DFT results

Within HSE06, ν-dysprosium borate (space group P-1, no. 2) (remark: 4f levels left out) is found to have a calculated band gap of 7.27 eV.
Within r2SCAN, Sr3CaSn12 (space group P4/mmm) is found to have a formation energy of -0.37 eV/atom.
Within r2SCAN, VCrNa2Se4 (space group P2/m, no. 10) is found to have a Curie temperature of 111 K, a mean field temperature of 203 K, a Curie Weiss temperature of 188 K, a magnon bandwidth of 76 meV, a spin wave stiffness of 58 meV Å² and an exchange stiffness of 0.70 pJ/m.
Experimentally, C2H8MnN10 (P21) has a volume of 10.64 Å³/atom (173 K, diffraction). C2H8MnN10 (space group P21, no. 4) was studied in r²SCAN+rVV10, where its volume equals 9.9 Å³/atom.